First-principles data

Within r2SCAN+rVV10, orthorhombic Rb$_{2}$CrTiS$_{4}$ (Fddd) is found to have a mean Rb Bader volume of 29.2 Å³, a mean Cr Bader volume of 13.2 Å³, a mean Ti Bader volume of 10.4 Å³ and a mean S Bader volume of 35.6 Å³.
monoclinic Ba$_{2}$AuIn (P2$_{1}$/m) was studied in r2SCAN, where its unscreened free-electron (Drude) plasma energy equals 1.52 eV, its minimum principal-axis bare plasma energy ħω_p,min equals 0.86 eV, its lowest plasmon frequency equals 8.51 eV, its localized surface plasmon resonance quality factor −ε$_{1}$/ε$_{2}$ at 633 nm equals 0.24, its solar-weighted absorptance of an optically thick sample equals 48 % and its luminous transmittance of a 10 nm thick film equals 41 %.
Within r2SCAN, YCo4Al (P-6m2) is found to have a net spin moment of 0.9 μ_B/atom. Experimentally, YCo4Al (alloy, P6/mmm) has a saturation moment per atom of 0.7 μB (4 K, magnetisation to 9 T).
Within r2SCAN, La8Cu2In (C2/m) is found to have a single-crystal elastic constant C46 of -3.3 GPa.
triclinic C$_{13}$H$_{13}$Br$_{3}$O$_{3}$ (P$\bar{1}$) was studied in r2SCAN+rVV10 shifted to the HSE06 gap, where its principal refractive index at 589 nm (36° from b) equals 1.70, its refractive index at 589 nm in a direction 47° from the a axis equals 1.74 and its index of refraction at 589 nm for light polarized 40° from the c-axis equals 1.76.
tetragonal MgRh$_{4}$Zn$_{2}$Ga (P4/mmm) was studied in r2SCAN, where its density of electronic states at ε$_{F}$ equals 0.37 per eV per atom.
Within r2SCAN, orthorhombic La$_{2}$IrPdSi$_{4}$ (Amm2) is found to have a Pd 4d electron count per atom (filled states) of 9.2, a DOS-weighted average of E − E$_{F}$ over occupied Pd 4d states of -4.16 eV, a Si 3p electron count per atom (filled states) of 2.8 and a DOS-weighted average of E − E$_{F}$ over occupied Si 3p states of -3.34 eV.
rhombohedral NaTl$_{2}$AlF$_{6}$ (R$\bar{3}$m) was studied in HSE06, where its theoretical minimum direct band gap equals 6.02 eV, its theoretical E$_{g}$ (with SOC) equals 5.69 eV and its theoretical direct gap E$_{g}$,dir with spin-orbit coupling included equals 5.75 eV.
Within r2SCAN+rVV10, Ba2InGa2Sb4 (C2/m) is found to have a DOS at E$_{F}$ with SOC of 0.19 per eV per atom.
BaPb2Sb2 (R-3m) was studied in r2SCAN+rVV10, where its density of electronic states at ε$_{F}$ equals 0.009 per eV per atom.
Within r2SCAN, tetragonal La$_{2}$IrZnC (P4/mmm) is found to have an absorptive part of the interband relative permittivity at 0.5 eV of 61, an absorptive part of the interband relative permittivity at 0.75 eV of 43, an absorptive part of the interband relative permittivity at 1 eV of 19, an absorptive part of the interband relative permittivity at 1.25 eV of 21, an absorptive part of the interband relative permittivity at 1.5 eV of 26 and an absorptive part of the interband relative permittivity at 2 eV of 14.
tetragonal YThPd$_{6}$ (P4/mmm) was studied in r2SCAN, where its electric field gradient (EFG) V$_{zz}$ at yttrium nuclei equals -0.32 ×10²¹ V/m² and its Y-site field-gradient asymmetry parameter equals 0.00.
Within r2SCAN, monoclinic Ba$_{3}$Mg$_{2}$Au$_{4}$ (C2/m) is found to have a hyperbolic spectral bandwidth Δ(ħω) of 0.00 eV and a ⟨ε$_{2}$^inter⟩ (800–2500 nm) of 31.
Within r2SCAN, tetragonal ZrTi$_{3}$Mn$_{2}$ (P4/mmm) is found to have a ρ × λ (worst axis) of 27.4 ×10⁻¹⁶ Ω m² and a current spin polarization of -20 %.
Fe4Ni3 (I4/mmm) was studied in r2SCAN, where its absorptive part of the interband relative permittivity at 3 eV equals 14 and its absorptive part of the interband relative permittivity at 5 eV equals 5.7.
orthorhombic La$_{2}$MoN$_{3}$ (Immm) was studied in r2SCAN, where its L* value equals 69, its CIELAB red-green coordinate a* equals 4, its CIELAB b* equals 10 and its CIELAB chroma C* equals 11.